Simulation summary

compound & method & average volume per atom [Å^3/atom] & experiment \\
\hline
α-Zr$_{2}$N$_{2}$S & PET-OMat-S (machine-learned potential) & 14.7 & volume = 14.43 Å³/atom (diffraction) \\